Calculated properties

crystal	space group	case	measured	theory	remark	result
Sn3GeC4	Amm2	-	-	r²SCAN	-	volume 15.7 Å³ per atom
ordered Mg₀.₅Zn₀.₅O	P4̄m2, no. 115	10 GPa	Mg0.5Zn0.5O (alloy, P63mc): band gap = 4.5 eV (film)	HSE	-	calculated band gap 3.93 eV
intermetallic BaCaNi	P2₁/m, no. 11	uniaxial strain ∥ [100]: -2%	-	r²SCAN	-	lattice constant a 6.004 Å; lattice constant b 4.226 Å; lattice constant c 8.430 Å; density 3.725 g/cm³; mean distance to the nearest neighbour 2.814 Å; shortest distance from Ni to its first shell of neighbours 2.446 Å
lithium strontium copper fluoride LiSrCuF₆	P312, no. 149	-	-	GGA-PBEsol	doubtful	hole mass (harmonic mean over directions) 5.020 m_e
Sr2Al3Zn	R-3m	-	-	HSE12s	-	calculated band gap 0.00 eV
Ag2ZnO2	Ibam	-	-	GGA-PBEsol	-	lowest optical phonon at the zone centre (negative if imaginary) 51.84 cm⁻¹
In3B2As5	Imm2	-	-	r2SCAN+rVV10	-	volume 21.4 Å³ per atom
rubidium lanthanum bismuth sulfide Rb₂LaBiS₄	P2/m, no. 10	4 GPa	-	GGA-PBEsol	without LO-TO splitting	highest zone-center phonon frequency 272 cm⁻¹
Ca2MgZn3	R-3m	-	-	BLYP	-	formation energy -0.30 eV per atom
ordered LiGaSe₁.₅Te₀.₅	C2, no. 5	+2% (010) biaxial strain, out-of-plane dimension fixed	-	r²SCAN	-	energy relative to the unstrained cell 5.106 meV/atom; mean in-plane stress, positive in tension 1.570 GPa
zirconium(IV) sulfide	R3̄m, no. 166	(0001) in-plane biaxial strain of +0.5%	-	HSE06+D3(BJ)	-	calculated smallest direct gap 2.144 eV; energy relative to the unstrained cell 0.575 meV/atom; mean in-plane stress, positive in tension 0.852 GPa
titanium platinum nitride Ti₃PtN	Pmmm, no. 47	-	-	MACE-MPA-0 (machine-learned potential)	-	volume 13.8 Å³ per atom
Cr3Si-type Nb₃Rh	-	uniaxial strain ∥ [110]: -0.5%	-	GGA-PBEsol	-	lowest optical phonon at the zone centre (negative if imaginary) 107.5 cm⁻¹
AlB₄N₅	I4̄m2, no. 119	5 GPa	-	GGA-PBEsol	-	volume 6.6 Å³ per atom
strontium palladium hydride SrPdH₄	Immm, no. 71	-	-	HSEsol	doubtful	mean electron effective mass 0.33 electron masses
magnesium cadmium sulfide MgCd₅S₆	R3, no. 146	same cell size and shape as MgCd₅Se₆	-	AM05	-	calculated band gap 1.14 eV
Li6S2Se	I4/mmm	-	-	LDA	-	calculated smallest direct gap 3.438 eV
Cd₂PbHgSTe₃	Pm, no. 6	-	-	GGA-PBEsol	doubtful: the cell and its end members may not have kept one structure	energy of mixing from Cd3HgSTe3 and Pb3HgSTe3 in the Pm structure 23.69 meV/atom
dysprosium ruthenium phosphide DyRu₂P₂	I4/mmm, no. 139	-	-	r²SCAN	-	volume 15.6 Å³ per atom
Au4H4SeS3	Cm	-	-	r2SCAN+D3(BJ)	-	hole mass (harmonic mean over directions) 0.367 m_e; shear modulus (Hill average) 5.04 GPa; Young's modulus (Hill average) 13.97 GPa; highest zone-centre vibration of the computed cell 2513 cm⁻¹; Poisson's ratio (Hill average) 0.387
HgZn3Se3Te	Pmm2	-	-	PET-OMAD-S (machine-learned potential)	-	lowest optical phonon at the zone centre (negative if imaginary) 30.69 cm⁻¹
intermetallic MnFe₃	Pm3̄m, no. 221	-	-	GW (G0W0 from PBEsol)	doubtful	density of states within about 0.4 eV of the Fermi level 1.731 states/eV per atom
CsPbSb	P63mc	-	-	AM05	-	formation energy -0.30 eV per atom
intermetallic CoNi₂Ga	P4/mmm, no. 123	-	-	r2SCAN+rVV10	-	net magnetic moment 0.54 μB per atom
LaZnCu4	F-43m	-	-	r²SCAN	-	density of states within about 0.2 eV of the Fermi level 0.470 states/eV per atom; Drude plasma energy (mean over directions) 4.336 eV; resistivity times mean free path, ρλ (mean over directions) 12.74 10⁻¹⁶ Ω m²
yttrium scandium indium nitride YSc₂InN₄	Cmmm, no. 65	-	-	r²SCAN	-	calculated smallest direct gap 1.158 eV
MgPbSn₄Se₃S₃	P2/m, no. 10	-	-	GGA-PBEsol	-	elastic Debye temperature 252.4 K
CrB-type yttrium monosilicide	-	-	-	GGA-PBEsol	-	volume 21.1 Å³ per atom
Sn3SiGe4	Amm2	+0.5% biaxial strain in the (100) plane	-	HSE	-	energy relative to the unstrained cell 0.563 meV/atom; mean in-plane stress, positive in tension 0.642 GPa
AgNi2VS4	P-42m	-1.2% uniaxial strain along [110]	-	MACE-MPA-0 (machine-learned potential)	-	energy relative to the unstrained cell 0.330 meV/atom; uniaxial stress, positive in tension -0.414 GPa
ordered Hf₁.₅ZrTi₀.₅Sn	Fmmm, no. 69	-	-	PET-OMat-S (machine-learned potential)	-	volume 21.4 Å³ per atom
intermetallic LaGaAl	P6₃/mmc, no. 194	-	-	GGA-PBEsol	without LO-TO splitting	highest zone-center phonon frequency 333 cm⁻¹